compound, symmetry, system, functional, remark, result, observed
GaAl4P3Sb2, #160, "(11-20) slab, 8.1 Å thick", PBE, doubtful: it includes the strain energy of another functional's geometry, specific surface energy 0.53 J m-2, -
Li2ClF, P4/mmm, "(110) surface, 7.1 Å film", r2SCAN+D3(BJ), -, IP 7.75 eV, -
WMoS2Se2, #8, "ultrathin sheet, 1L", LDA, doubtful, m_h* (harmonic average over directions) 0.523 m_0, -
InAlPSb, #6, -, PET-OMat-S (machine-learned potential), -, formation energy per atom -0.20 eV atom⁻¹, -
WMo, Cmmm, -, rev-vdW-DF2, -, calculated E_g 0.00 eV, -
MgZnSc2Al2O8, #44, -, SevenNet-l3i5 (machine-learned potential), -, polycrystalline shear wave velocity 4.464 km/s; Debye temperature (elastic) 666.9 K, -
CsRbO2 (cesium rubidium oxide), #59, -, PBEsol, -, V/N 23.5 Å³ per atom, -
MoN, -, "(11-20) film, about 9 Å thick, with W for the outermost Mo", PBE, -, calculated E_g 0.00 eV, -
W2MoS6 (tungsten molybdenum sulfide), #8, "ultrathin sheet, 1L", rev-vdW-DF2, -, IP 5.93 eV, -
CdMgS2 (cadmium magnesium sulfide), #156, -, SCAN, doubtful: it includes the strain energy of another functional's geometry, formation energy per atom -1.22 eV atom⁻¹, -
Au3Bi, Pmmn, "(100) surface, 4.6 Å film", PBEsol, doubtful: it includes the strain energy of another functional's geometry, specific surface energy 0.93 J m-2, -
AlB2P2As, #156, "(11-20) slab, 3.5 Å thick", r2SCAN+D3(BJ), doubtful: it includes the strain energy of another functional's geometry, specific surface energy 0.88 J m-2, -
zinc-blende tin monocarbide, -, -, TPSS, -, calculated maximum gap around the Fermi energy 0.486 eV; calculated E_gap (HOMO-LUMO) 0.486 eV, -
W2S3Se, #8, "ultrathin sheet, 3L", PBE, doubtful: it includes the strain energy of another functional's geometry, cleaving energy -0.09 J m-2, -
BeZn2S2Te, Imm2, "(010) surface, 3.9 Å film", PBE, -, IP 4.71 eV, -
TaWS4 (tantalum tungsten sulfide), #8, -, PBE, doubtful: it includes the strain energy of another functional's geometry, formation energy per atom -1.01 eV atom⁻¹, -
Ga2Al3As5, P1, "neutral Ga vacancy (site 1 of 2), 30-atom cell, from the pure elements", PBEsol, -, ΔE_f 3.40 eV, -
CrFeAs (chromium iron arsenide), #129, "(100) slab, 7.1 Å thick", PBEsol, doubtful, ⟨d_NN⟩ 2.371 Å; height difference between the highest and lowest nuclei in the film 5.697 Å; separation of the closest pair of atoms 2.346 Å, -
MgNiO2, R-3m, "neutral O vacancy, 28-atom cell, from the pure elements", PBE, -, ΔE_f 3.92 eV, -
zinc-blende gallium monophosphide, #216, "(110) slab, 7.7 Å thick", PBEsol, -, IP 5.35 eV, ionisation energy 5.95 eV ((110) face)
GeSiO4, #20, -, RPBE, -, calculated E_g 4.51 eV, -
zinc-blende CdTe, F-43m, "(110) surface, 9.3 Å film", HSE06@PBE, -, calculated E_g 2.01 eV, bulk CdTe (F-43m): band gap 1.5 eV (bulk)
CdZn6O7, C2/m, "N substituting for O (site 1 of 4), 14.3% N", PBE, doubtful, cell spin magnetic moment 0.427 μ_B; max. atomic spin moment m_s 0.212 μ_B, -
Sc3In2N5 (scandium indium nitride), #12, -, PET-MAD-S 1.6 (machine-learned potential), -, G_H 122.8 GPa; E_Hill 305.2 GPa; ν_H 0.243; longitudinal wave velocity of the polycrystalline aggregate 7.697 km/s; polycrystalline shear wave velocity 4.484 km/s; Debye temperature (elastic) 650.1 K, -